{"compound": "rock-salt LaP", "space_group": "Fm-3m", "system": "-3% biaxial strain in the (001) plane", "lab value": "unstrained LaP (Fm-3m): volume 27.18 Å³/atom (diffraction)", "method": "PET-OMAD-S (machine-learned potential)", "cell volume per atom [Å3/atom]": 25.7}
{"compound": "W3MoSi8", "space_group": "Cmmm", "system": "-0.5% biaxial strain in the (100) plane", "method": "DFT-r2SCAN", "a-axis length [Å]": 4.547, "b-axis lattice constant [Å]": 7.769, "lattice parameter c [Å]": 9.040, "ρ_calc [g/cm^3]": 9.069, "⟨dNN⟩ [Å]": 2.577, "d_min(W–first shell) [Å]": 2.595}